{"formula": "orthorhombic ZnGeN2", "sg": "#33", "case": "(1 0 0) face, 8.1 Å thin film", "xc": "LDA", "EA [eV]": 4.6}
{"formula": "K4PtPd", "sg": "R-3m", "case": "(11-20) surface, 5.4 Å film", "xc": "PBEsol", "EA [eV]": 1.8}
{"formula": "Mg2CdHgTe4", "sg": "Cm", "case": "(010) surface, 11.7 Å film", "xc": "PBE", "EA [eV]": 4.0}
{"formula": "ordered Hf0.75Zr0.25S2", "case": "2D form", "xc": "PBE", "EA [eV]": 5.2}
{"formula": "Ga2AlSb3", "sg": "#44", "case": "(1 0 0) face, 4.3 Å thin film", "xc": "PBEsol", "EA [eV]": 3.8}
{"formula": "zinc-blende InP", "case": "(1 1 0) face, 16.6 Å thin film", "xc": "r²SCAN", "EA [eV]": 4.1, "measured": "electron affinity 4.4 eV ((110) face, derived from the photoelectric threshold)"}
{"formula": "ScYN2", "case": "film, in (11-20) orientation,, ≈8 Å thick, Sc → Ga substitution at the outermost Sc sites", "xc": "PBE", "EA [eV]": 2.1}
{"formula": "orthorhombic SrHfO3", "sg": "#62", "case": "(1 0 0) face, 11.5 Å thin film", "xc": "PBEsol", "EA [eV]": 2.2}
{"formula": "TiWO5", "sg": "#31", "case": "(1 0 0) face, 5.7 Å thin film", "xc": "vdW-DF-C09", "EA [eV]": 5.1}
{"formula": "scheelite-type BaWO4", "case": "(0 0 1) face, 9.7 Å thin film", "xc": "rSCAN", "EA [eV]": 2.5}
{"formula": "MoSeTe", "sg": "R3m", "case": "sheet, 2 layers", "xc": "optB86b-vdW", "remark": "doubtful", "EA [eV]": 4.9}
{"formula": "rhombohedral Sb2Se3", "sg": "#166", "case": "2D form, 2 ML", "xc": "PBE+D3", "EA [eV]": 5.0, "measured": "Sb2Se3 (Pnma): electron affinity 4.15 eV"}
{"formula": "ordered W0.5Mo0.5Te2", "sg": "#8", "case": "2D form, 1L nanosheet", "xc": "PBE+D3(BJ)", "EA [eV]": 3.6}
{"formula": "polar orthorhombic ZrO2", "case": "(1 0 0) face, 7.9 Å thin film", "xc": "rSCAN", "remark": "doubtful: a label or description may not fit the structure that was computed", "EA [eV]": 3.7, "measured": "ZrO2 (phase not stated): electron affinity 2.5 eV"}
{"formula": "ordered InP0.5As0.5", "sg": "#31", "case": "(1 0 0) face, 4.3 Å thin film", "xc": "WC", "EA [eV]": 3.6}
{"formula": "rhombohedral CrCl3", "case": "2D form, 2 ML", "xc": "PBE+D2", "EA [eV]": 4.9}